When a neutral C interstitial (C_i) in La-Pd-Ga compound LaPdGa5 (P4/mmm) (calculated in a cell of 28 atoms) is calculated with OFR2, the density of states within about 0.4 eV of the Fermi level is 0.357 states/eV per atom.
When La6NSe3S2 (C2/m) is calculated with r2SCAN+SOC, the density of states within about 0.4 eV of the Fermi level is 0.418 states/eV per atom.
We ran r2SCAN meta-GGA on a neutral Mn-on-As antisite in RbMnAs (P4/nmm) (24-atom cell) (remark: doubtful: this method may have relaxed the cell to another structure than the given one) and found that its density of states within about 0.4 eV of the Fermi level is 0.407 states/eV per atom, its spin polarisation near the Fermi level is -3.98 %, its net spin moment of the cell is 3.852 μB and its largest spin moment on one atom is 3.794 μB.
When LaNiAl4Ge2 (lanthanum nickel aluminum germanide) (R-3m) is calculated with rev-vdW-DF2, the density of states within about 0.4 eV of the Fermi level is 0.254 states/eV per atom.
We ran HSE06 hybrid DFT on Sr substituting for La (Sr_La) in CaLaPd5P2 (calcium lanthanum palladium phosphide) (P4/mmm) (on 1 of 4 sublattice sites) and found that its density of states within about 0.4 eV of the Fermi level is 0.192 states/eV per atom.
When P substituting for C (P_C) (site 2 of 2) in AlTa4C3 MAX phase (16.7% P doping) is calculated with r2SCAN meta-GGA, the density of states within about 0.4 eV of the Fermi level is 0.316 states/eV per atom.
We ran PBEsol+D3(BJ) on In substituting for Zn in Au7Zn (Fm-3m) (1 in 4) and found that its density of states within about 0.4 eV of the Fermi level is 0.320 states/eV per atom.
When the Ti-Ga-Sn compound Ti4Ga5Sn (P4/m) is calculated with HSE06 hybrid DFT, the density of states within about 0.4 eV of the Fermi level is 0.349 states/eV per atom.
When the Zr-Cu-Zn compound ZrCu2Zn (Fm-3m) is calculated with DFT (PBEsol), the density of states within about 0.4 eV of the Fermi level is 0.371 states/eV per atom.
When monoclinic double perovskite strontium cobalt tungstate is calculated with DFT (PBEsol), the density of states within about 0.4 eV of the Fermi level is 0.339 states/eV per atom, the spin polarisation near the Fermi level is -87.14 % and the largest spin moment on one atom is 2.562 μB. In the lab, Sr2CoWO6 (P21/c) shows an ordered moment of 2.35 μB (powder, for Co, 4 K, neutron diffraction).
We ran r2SCAN meta-GGA on Ge substituting for Al (Ge_Al) (site 2 of 3) in Ti-Cu-Al compound TiCu6Al6 (C2/m) (on 1 of 12 sublattice sites) and found that its density of states within about 0.4 eV of the Fermi level is 0.296 states/eV per atom.
When Ni substituting for Mn (3-fold site) in Mn3ZnC2 (P63/mmc) (1 in 24) is calculated with DFT (PBEsol), the density of states within about 0.4 eV of the Fermi level is 0.580 states/eV per atom, the spin polarisation near the Fermi level is -12.81 %, the net spin moment of the cell is 39.45 μB and the largest spin moment on one atom is 1.912 μB.
We ran HSE06 hybrid DFT on BaSrMg12Zn8 (P-6m2) (remark: doubtful) and found that its density of states within about 0.4 eV of the Fermi level is 0.325 states/eV per atom.
When As substituting for Ge (next to 2 Ge and 2 Sn) in SnGe4C (I-4m2) (1 in 20) is calculated with WC, the density of states within about 0.4 eV of the Fermi level is 0.198 states/eV per atom.
We ran r2SCAN+SOC on Cu substituting for Zn (Cu_Zn) (site 1 of 2) in La4Zn3Si5 (lanthanum zinc silicide) (P-6m2) (on 1 of 9 sublattice sites) and found that its density of states within about 0.4 eV of the Fermi level is 0.442 states/eV per atom.
We ran r2SCAN meta-GGA on Ti substituting for Nb (Ti_Nb) in TaNbC2 (tantalum niobium carbide) (P4/nmm) (on 1 of 8 sublattice sites) and found that its density of states within about 0.4 eV of the Fermi level is 0.324 states/eV per atom.